## LiPbF3 (#221)
GGA-PBEsol results
mass per unit volume: 7.869 g cm⁻³
average nearest-neighbor distance: 2.086 angstrom
a: 3.853 angstrom
average nearest-neighbor distance at the 12-coordinate Pb site: 2.725 angstrom

## Ti3Ru2Al (P4/mmm)
GGA-PBEsol results
mass per unit volume: 7.047 g cm⁻³
average nearest-neighbor distance: 2.640 angstrom
a: 3.073 angstrom
lattice parameter c: 9.301 angstrom
average nearest-neighbor distance at the 12-coordinate Ti site: 2.793 angstrom

## LiNbO3 (P63)
GGA-PBEsol results
mass per unit volume: 4.976 g cm⁻³
average nearest-neighbor distance: 1.926 angstrom
a: 4.980 angstrom
lattice parameter c: 4.594 angstrom
average nearest-neighbor distance at the 3-coordinate Nb site: 1.898 angstrom
experiment: LiNbO3 (R3c): density 4.7 g/cm³ (single crystal, trigonal 3m)

## ordered LaSb0.5P0.5 (#123)
GGA-PBEsol results
mass per unit volume: 5.912 g cm⁻³
average nearest-neighbor distance: 3.114 angstrom
P–neighbour distance averaged over the 6 closest atoms: 3.115 angstrom
Sb–neighbour distance averaged over the 6 closest atoms: 3.115 angstrom

## Ca3Tl2Cd (#164)
GGA-PBEsol results
mass per unit volume: 6.483 g cm⁻³
average nearest-neighbor distance: 3.268 angstrom
a: 5.369 angstrom
lattice parameter c: 6.581 angstrom
Tl–neighbour distance averaged over the 8 closest atoms: 3.287 angstrom
Cd–neighbour distance averaged over the 8 closest atoms: 3.292 angstrom

## AlAg (#129)
GGA-PBEsol results
mass per unit volume: 6.892 g cm⁻³
average nearest-neighbor distance: 2.784 angstrom
a: 2.859 angstrom
lattice parameter c: 7.949 angstrom
average nearest-neighbor distance at the 12-coordinate Al site: 2.825 angstrom

## ordered Na0.5Li1.5O (#224)
GGA-PBEsol results
mass per unit volume: 2.108 g cm⁻³
average nearest-neighbor distance: 2.132 angstrom
a: 4.925 angstrom
Li–neighbour distance averaged over the 4 closest atoms: 2.132 angstrom
Na–neighbour distance averaged over the 4 closest atoms: 2.132 angstrom

## IrRhPt2 (P3m1)
GGA-PBEsol results
mass per unit volume: 19.69 g cm⁻³
average nearest-neighbor distance: 2.681 angstrom
a: 2.725 angstrom
lattice parameter c: 8.985 angstrom
average distance from the Pt site to the atoms in its nearest-neighbour shell: 2.752 angstrom

## TaSiC2 (#115)
GGA-PBEsol results
mass per unit volume: 7.915 g cm⁻³
average nearest-neighbor distance: 1.962 angstrom
a: 3.204 angstrom
lattice parameter c: 4.762 angstrom
average nearest-neighbor distance at the 4-coordinate Ta site: 2.071 angstrom

## Al2AsP (P-4m2), 3 + 3 superlattice
GGA-PBEsol results
mass per unit volume: 3.057 g cm⁻³
average nearest-neighbor distance: 2.411 angstrom
a: 3.947 angstrom
lattice parameter c: 16.72 angstrom
P–neighbour distance averaged over the 4 closest atoms: 2.386 angstrom
As–neighbour distance averaged over the 4 closest atoms: 2.446 angstrom

## calcite-type AlBO3 (R-3c)
GGA-PBEsol results
mass per unit volume: 3.587 g cm⁻³
average nearest-neighbor distance: 1.492 angstrom
a: 4.478 angstrom
lattice parameter c: 13.72 angstrom
average nearest-neighbor distance at the 6-coordinate Al site: 1.926 angstrom
experiment: a = 4.464, c = 13.745 Å (diffraction)

## Cu3Au-type Au3Pd
GGA-PBEsol results
mass per unit volume: 17.73 g cm⁻³
average nearest-neighbor distance: 2.848 angstrom
a: 4.027 angstrom
average nearest-neighbor distance at the 12-coordinate Pd site: 2.848 angstrom

## C40 NbSi2 (#181)
GGA-PBEsol results
mass per unit volume: 5.739 g cm⁻³
average nearest-neighbor distance: 2.571 angstrom
a: 4.770 angstrom
lattice parameter c: 6.568 angstrom
average nearest-neighbor distance at the 10-coordinate Nb site: 2.694 angstrom
experiment: density 5.7 g/cm³ (X-ray), a = 4.79, c = 6.58 Å (C40)

## ZrTaAl2 (#123)
GGA-PBEsol results
mass per unit volume: 7.755 g cm⁻³
average nearest-neighbor distance: 2.871 angstrom
a: 2.889 angstrom
lattice parameter c: 8.365 angstrom
average nearest-neighbor distance at the 12-coordinate Zr site: 2.952 angstrom

## RbBiS2 (R-3m)
GGA-PBEsol results
mass per unit volume: 5.309 g cm⁻³
average nearest-neighbor distance: 2.951 angstrom
a: 4.122 angstrom
lattice parameter c: 22.87 angstrom
average nearest-neighbor distance at the 6-coordinate Rb site: 3.280 angstrom

## B2 CaCd (#221)
GGA-PBEsol results
mass per unit volume: 4.726 g cm⁻³
average nearest-neighbor distance: 3.265 angstrom
a: 3.770 angstrom
average nearest-neighbor distance at the 8-coordinate Ca site: 3.265 angstrom
experiment: a = 3.83 Å (bcc)

## ordered AlSb0.75P0.25 (#215)
GGA-PBEsol results
mass per unit volume: 3.898 g cm⁻³
average nearest-neighbor distance: 2.518 angstrom
a: 5.989 angstrom
P–neighbour distance averaged over the 4 closest atoms: 2.439 angstrom
Sb–neighbour distance averaged over the 4 closest atoms: 2.649 angstrom

## CuInS2 (#166)
GGA-PBEsol results
mass per unit volume: 4.482 g cm⁻³
average nearest-neighbor distance: 2.235 angstrom
a: 3.859 angstrom
lattice parameter c: 20.89 angstrom
average distance from the S site to the atoms in its nearest-neighbour shell: 2.107 angstrom
experiment: CuInS2 (chalcopyrite, I-42d): density 4.75 g/cm³

## hexagonal close-packed Y
GGA-PBEsol results
mass per unit volume: 4.721 g cm⁻³
average nearest-neighbor distance: 3.475 angstrom
a: 3.602 angstrom
lattice parameter c: 5.567 angstrom
average nearest-neighbor distance at the 12-coordinate Y site: 3.538 angstrom
experiment: density 4.472 g/cm³ (hcp), a = 3.636, c = 5.761 Å (hcp)

## PbCN2 (#166)
GGA-PBEsol results
mass per unit volume: 6.043 g cm⁻³
average nearest-neighbor distance: 1.582 angstrom
a: 3.926 angstrom
lattice parameter c: 15.27 angstrom
average nearest-neighbor distance at the 6-coordinate Pb site: 2.617 angstrom
experiment: PbCN2 (Pnma): density 6.6 g/cm³ (293 K)

## Nowotny–Juza LiZnN
GGA-PBEsol results
mass per unit volume: 4.997 g cm⁻³
average nearest-neighbor distance: 2.104 angstrom
a: 4.859 angstrom
average nearest-neighbor distance at the 8-coordinate N site: 2.104 angstrom
experiment: density 4.61 g/cm³ (antifluorite type), a = 4.9 Å

## ordered NaMg0.75Zn0.25As (#121)
GGA-PBEsol results
mass per unit volume: 3.336 g cm⁻³
average nearest-neighbor distance: 2.753 angstrom
a: 6.090 angstrom
lattice parameter c: 14.22 angstrom
Mg–neighbour distance averaged over the 4 closest atoms: 2.665 angstrom
Zn–neighbour distance averaged over the 4 closest atoms: 2.622 angstrom

## NiAs-type NiTe (P63/mmc)
GGA-PBEsol results
mass per unit volume: 8.741 g cm⁻³
average nearest-neighbor distance: 2.612 angstrom
a: 3.972 angstrom
lattice parameter c: 5.180 angstrom
average nearest-neighbor distance at the 8-coordinate Ni site: 2.623 angstrom
experiment: density 8.5 g/cm³ (NiAs type, X-ray density, X-ray powder diffraction), a = 3.965 Å (NiAs type, X-ray powder diffraction)

## zinc-blende TaN
GGA-PBEsol results
mass per unit volume: 12.36 g cm⁻³
average nearest-neighbor distance: 2.041 angstrom
a: 4.714 angstrom
closest interatomic contact involving tantalum: 2.041 angstrom
experiment: TaN (phase not stated): density 14.4 g/cm³